1. cinnabar CdTe (101̄0) surface, film thickness 9.1 Å: PBE+D3 (remark: doubtful: it includes the strain energy of another functional's geometry) surface energy γ 0.68 J/m^2
2. HfTiC2 (R-3m), (11-20) surface, 4.7 Å film: LDA ⟨d_NN⟩ 2.138 angstrom, separation of the film's two opposite outermost atomic planes 3.065 angstrom, smallest interatomic separation 2.099 angstrom
3. theta-Al₂O₃ (100) surface, film thickness 5.8 Å: GGA-PBE ⟨d_NN⟩ 1.799 angstrom, separation of the film's two opposite outermost atomic planes 3.927 angstrom, smallest interatomic separation 1.780 angstrom
4. W₂Ti (C2/m): r2SCAN+SOC DOS within ~0.2 eV of E_F 0.884 states/eV per atom
5. Mo₂WTa₂ (010) surface (Fmmm), film thickness 6.8 Å: LDA WF 4.70 eV
6. CsCl-type AgLi: GGA-PBE DOS within ~0.2 eV of E_F 0.292 states/eV per atom
7. Nb (110) surface, film thickness 4.7 Å: GGA-PBEsol WF 4.52 eV; vs experiment: work function = 4.63 eV ((110) face)
8. FeCo (001) surface (P2/c), film thickness 8.0 Å: r²SCAN magnetic moment per atom 2.37 μ_B/atom